orthorhombic GdScO3: calculated and measured properties

### Thermal expansion at 300 K
| source | value | notes |
|---|---|---|
| HSE06 | 8 10⁻⁶/K | calculated |
| r²SCAN, quasi-harmonic to first order | 7.6 10⁻⁶/K | calculated |
| r2SCAN | 7.6 10⁻⁶/K | calculated |
| hybrid HSE06, quasi-harmonic to first order | 7.7 10⁻⁶/K | calculated |
| lab | 10.9 10⁻⁶/K | orthorhombic perovskite, single crystal |
| lab | 10.2 10⁻⁶/K | orthorhombic perovskite, 298 to 1273 K, X-ray diffraction |

### Static dielectric constant
| source | value | notes |
|---|---|---|
| r²SCAN+D4, with HSE06's ε∞ | 25.3 | calculated |
| PBE | 31.3 | calculated |
| PBEsol | 28.1 | calculated |
| r²SCAN+rVV10, with HSE06's ε∞ | 24.7 | calculated |
| LDA | 26.4 | calculated |
| HSEsol | 23.7 | calculated |
| HSE06 | 25.4 | calculated |
| PBE0 | 25.3 | calculated |
| revPBE | 33.9 | calculated |
| RPBE | 35 | calculated |
| r²SCAN+D3, with HSE06's ε∞ | 24.9 | calculated |
| B3LYP | 27.6 | calculated |
| HSE06+D3 | 23 | calculated |
| revPBE+D3 | 28.4 | calculated |
| lab | 23.8 | capacitance at room temperature |
| lab | 21 | orthorhombic perovskite, single crystal, 298 K |

### Volume
| source | value | notes |
|---|---|---|
| HSE06 | 12.5 Å³/atom | calculated |
| SevenNet-0 (machine-learned potential) | 12.8 Å³/atom | calculated |
| BLYP | 13.12 Å³/atom | calculated |
| LDA | 11.94 Å³/atom | calculated |
| PBEsol | 12.3 Å³/atom | calculated |
| PBE0 | 12.5 Å³/atom | calculated |
| vdW-DF3-opt2 | 12.47 Å³/atom | calculated |
| PBE | 12.75 Å³/atom | calculated |
| optB88-vdW | 12.61 Å³/atom | calculated |
| PET-OMat-S (machine-learned potential) | 12.8 Å³/atom | calculated |
| r²SCAN+D3 | 12.39 Å³/atom | calculated |
| rigid-ion Morse (force field) | 12.7 Å³/atom | calculated |
| PBE+U | 12.84 Å³/atom | calculated |
| HSEsol | 12.19 Å³/atom | calculated |
| lab | 12.47 Å³/atom | diffraction |